Simulation summary

Compound & Space group & Case & Theory & Remark & Result & experiment \\
\hline
LuAc2AlO6 & Fm-3m & - & HSE06 hybrid DFT & - & calculated min. direct gap 4.94 eV & - \\
Rb2KCoF6 & Fm-3m & ISPIN = 1 & r2SCAN+U & - & calculated min. direct gap 3.91 eV & - \\
(HF)4(ClF) & I4 & - & HSE06 hybrid DFT & - & calculated min. direct gap 5.27 eV & - \\
TiSnO3 & R-3 & - & HSE06 hybrid DFT & - & calculated min. direct gap 2.99 eV; calculated E_gap with SO coupling 2.51 eV; ρ 4.17 g cm⁻³; energy relative to competing phases 7 meV atom⁻¹ & band gap = 1.82 eV (powder, diffuse reflectance) \\
ErScO3 & R-3 & - & HSE06 hybrid DFT & 4f levels left out & calculated min. direct gap 6.44 eV & - \\
SrAlHO2 & Ima2 & - & r2SCANh & - & calculated min. direct gap 4.15 eV; ρ 4.47 g cm⁻³ & - \\
KHgI & P4/nmm & - & HSE06 hybrid DFT & - & calculated min. direct gap 4.25 eV; ρ 3.52 g cm⁻³; energy relative to competing phases 129 meV atom⁻¹ & - \\
Na2Zr(O2)3 & P-62m & - & HSE06 hybrid DFT & - & calculated min. direct gap 3.77 eV & - \\
SmMnSbO & P4/nmm & - & HSE06 hybrid DFT & 4f levels left out & calculated min. direct gap 1.45 eV & - \\
Li2PdCl6 & P-31m & - & r2SCAN+rVV10 & - & calculated min. direct gap 1.02 eV & - \\
Tl3NbO4 & P321 & - & r2SCAN meta-GGA & - & calculated min. direct gap 2.74 eV & - \\
Cs4BaI6 & I4/mmm & - & HSE06 hybrid DFT & - & calculated min. direct gap 4.27 eV & - \\
disodium metasilicate & Cmc2_1 & - & HSE06 hybrid DFT & - & calculated min. direct gap 5.99 eV; ρ 2.62 g cm⁻³; energy relative to competing phases -54 meV atom⁻¹ & density = 2.614 g/cm³ \\
calcium metaborate & Pbcn & - & HSE06 hybrid DFT & - & calculated min. direct gap 7.38 eV & - \\
chalcopyrite AgAlS2 & I-42d & - & HSE06+D3 & - & calculated min. direct gap 3.29 eV; ρ 4.03 g cm⁻³; energy relative to competing phases -47 meV atom⁻¹ & band gap = 3.13 eV (single crystal, room-temperature gap), density = 3.94 g/cm³ (chalcopyrite) \\
YHSe & P-6m2 & - & HSE06 hybrid DFT & - & calculated min. direct gap 2.73 eV & - \\
demicheleite-(Br) (BiSBr) & Pnma & - & r2SCAN+D4 & - & calculated min. direct gap 2.38 eV & BiSBr (Pnma): smallest direct gap = 2.03 eV (film, photothermal deflection spectroscopy) \\
NbBO4 & I4_1/a & - & HSE06 hybrid DFT & - & calculated min. direct gap 4.10 eV & - \\
digallium trisulfide & Imm2 & - & HSE06 hybrid DFT & - & calculated min. direct gap 2.75 eV & Ga2S3 (Cc): band gap = 3.2 eV \\
HgIF & I212121 & - & HSE06+D3 & - & calculated min. direct gap 2.75 eV; ρ 6.52 g cm⁻³ & - \\
wurtzite beryllium monosulfide & - & - & HSE06 hybrid DFT & - & calculated min. direct gap 6.24 eV; ρ 2.38 g cm⁻³; energy relative to competing phases 7 meV atom⁻¹ & BeS (ZnS type, F-43m): density = 2.36 g/cm³ \\
Ca2Sn2GeTe5 & R-3m & - & HSE06 hybrid DFT & - & calculated min. direct gap 1.01 eV & - \\
LiScS2 & P3m1 & - & HSE06 hybrid DFT & - & calculated min. direct gap 3.77 eV & - \\
brannerite-type magnesium metavanadate & C2/m & - & HSE06 hybrid DFT & - & calculated min. direct gap 4.07 eV & - \\